Calculated properties

Q: What does optB86b-vdW give for alpha-SnSe?
A: The formation energy is -0.47 eV per atom.
In experiments on it, the formation enthalpy is -21.5 kcal/mol (298 K).

Task: estimate the DFT (PBEsol) result for CsCl-type PdIn.
Answer: formation energy -0.53 eV per atom
Experimentally, it has a formation enthalpy of -122.8 kJ/mol (powder, 320 K, liquid-tin solution calorimetry).

Q: What does DFT (r2SCAN) give for KCuZrS3 [Cmcm]?
A: The formation energy is -1.49 eV per atom.

Q: What does DFT (r2SCAN) give for palladium aluminum silicide (Pd4AlSi) [Pmc21, orthorhombic]?
A: The formation energy is -0.76 eV per atom.

Q: What does DFT (r2SCAN) give for barium thorium palladium phosphide (BaThPd2P2) [P-3m1, trigonal]?
A: The formation energy is -1.30 eV per atom.

Task: estimate the r2SCAN+rVV10 result for CuInSiS4 [I-4, tetragonal].
Answer: formation energy -0.70 eV per atom

Q: What does DFT-LDA give for scandium zirconium nitride (Sc4ZrN5) [Immm, orthorhombic]?
A: The formation energy is -2.31 eV per atom.

Q: What does DFT (r2SCAN) give for Ti [Im-3m] (no spin)?
A: The formation energy is 0.15 eV per atom.

Q: What does optB86b-vdW give for strontium tin oxide (SrSn2O3) [Pcca, orthorhombic]?
A: The formation energy is -1.97 eV per atom.

Task: estimate the DFT (r2SCAN) result for lutetium aluminum oxide (Lu3AlO6) [R-3, rhombohedral].
Answer: formation energy -3.71 eV per atom

Q: What does DFT (r2SCAN) give for Ti3W2MoB4 [Amm2]?
A: The formation energy is -0.69 eV per atom.

Task: estimate the DFT (r2SCAN) result for the Hg-Pb compound HgPb3 [P4/mmm, tetragonal].
Answer: formation energy 0.01 eV per atom